First-principles data

tetragonal intermetallic TaCu₂ in I4/mmm
functional: hybrid DFT (HSE06)
mean atomic volume: 14.0 A^3/atom

rock salt PbS
functional: DFT (LDA)
mean atomic volume: 25.0 A^3/atom
experimental value: volume 25.98 Å³/atom (200 K, diffraction)

tetragonal intermetallic NbFePt₂ in P4/mmm
functional: DFT (r2SCAN)
mean atomic volume: 14.9 A^3/atom

tetragonal beryllium copper aluminum telluride (Be₂CuAlTe₄) in I4̄2m, pressurized to 4.5 GPa
functional: r²SCAN+SOC
mean atomic volume: 23.4 A^3/atom

orthorhombic yttrium silver telluride (YAgTe₂) in P2₁2₁2₁
functional: DFT (r2SCAN)
mean atomic volume: 30.1 A^3/atom

ScO2 in C2/m
functional: PET-OMAD-S (machine-learned potential)
mean atomic volume: 10.4 A^3/atom

monoclinic intermetallic Ni₈AgAu in P2/m
functional: DFT (r2SCAN)
mean atomic volume: 12.1 A^3/atom

cubic rubidium zinc fluoride (Rb₂ZnF₆) in Fm3̄m
functional: DFT (PBEsol)
mean atomic volume: 16.7 A^3/atom

orthorhombic ZrTi₂GeO₈ in Pmmm
functional: rigid-ion Morse (force field)
mean atomic volume: 10.8 A^3/atom

alpha-cristobalite GeO₂, biaxially strained by +3% in the (110) plane
functional: DFT (PBEsol)
mean atomic volume: 15.5 A^3/atom
experimental value: unstrained GeO2 (P42/mnm): volume 9.26 Å³/atom (diffraction)

cubic intermetallic MgScCu₄ in F4̄3m, [111] axis strained uniaxially by -2%
functional: hybrid DFT (HSE06)
mean atomic volume: 14.7 A^3/atom

InGa4Sb3P2 in Imm2
functional: hybrid DFT (HSE06)
mean atomic volume: 26.3 A^3/atom

orthorhombic intermetallic TaNbAg₃ in Cmcm
functional: HSE12s
mean atomic volume: 17.5 A^3/atom

tetragonal zirconium titanium arsenide (ZrTiAs) in I4/mmm, pressurized to 10 GPa
functional: DFT (LDA)
mean atomic volume: 15.9 A^3/atom

hexagonal TlGaSSe in P6₃mc
functional: PET-MAD-S 1.6+D3(BJ) (machine-learned potential)
mean atomic volume: 25.9 A^3/atom

wurtzite CdS in P6₃mc, biaxially strained by +1.5% in the (0001) plane
functional: Stillinger-Weber (force field)
mean atomic volume: 25.4 A^3/atom
experimental value: unstrained CdS (P63mc): volume 25.12 Å³/atom (diffraction)

hexagonal platinum boride (PtB) in P6₃/mmc
functional: PBEsol+SOC
mean atomic volume: 10.8 A^3/atom
experimental value: volume 9.91 Å³/atom (diffraction)

triclinic Be₂Al₂Si₂P₅N in P1
functional: DFT (PBEsol)
mean atomic volume: 15.8 A^3/atom

cubic intermetallic Pd₄SnBi in F4̄3m
functional: hybrid DFT (HSE06)
mean atomic volume: 18.4 A^3/atom

Cu2HgGeTeSSe2 in P1
functional: DFT (r2SCAN)
mean atomic volume: 23.6 A^3/atom

tetragonal intermetallic CaMgSn in P4/nmm
functional: DFT (PBEsol)
mean atomic volume: 26.8 A^3/atom
experimental value: CaMgSn (Pnma): volume 26.68 Å³/atom (diffraction)

tetragonal intermetallic Rh₅Cu in P4/mmm, pressurized to 4 GPa
functional: r²SCAN+rVV10
mean atomic volume: 13.1 A^3/atom

Cd5S2Se2Te in Imm2
functional: Stillinger-Weber (force field)
mean atomic volume: 27.6 A^3/atom

tetragonal GaB₂N₂P in I4̄m2, biaxially strained by -0.5% in the (110) plane
functional: SCAN
mean atomic volume: 9.5 A^3/atom

tetragonal sodium aluminum gallium sulfide (Na₂AlGaS₄) in I4̄
functional: DFT (PBEsol)
mean atomic volume: 22.4 A^3/atom

rhombohedral zinc bismuth titanium oxide (ZnBi₂TiO₆) in R3
functional: TM
mean atomic volume: 12.6 A^3/atom

monoclinic titanium vanadium carbide (Ti₂V₃C₄) in C2/m
functional: GFN1-xTB (tight binding)
mean atomic volume: 9.7 A^3/atom

tetragonal intermetallic Pt₅Au in P4/mmm, biaxially strained by +1.2% in the (001) plane
functional: HSE12
mean atomic volume: 15.6 A^3/atom

tetragonal strontium magnesium zinc nitride (SrMgZnN₂) in I4mm
functional: optB86b-vdW
mean atomic volume: 16.2 A^3/atom

BaSnZnSb2 in Cmc21
functional: DFT (PBEsol)
mean atomic volume: 30.0 A^3/atom

Cs2Na2Mg4SbAs3 in I4mm, -2.4% biaxial strain in the (001) plane
functional: DFT (PBEsol)
mean atomic volume: 28.9 A^3/atom

SrRhSn in P4/nmm
functional: DFT (LDA)
mean atomic volume: 24.3 A^3/atom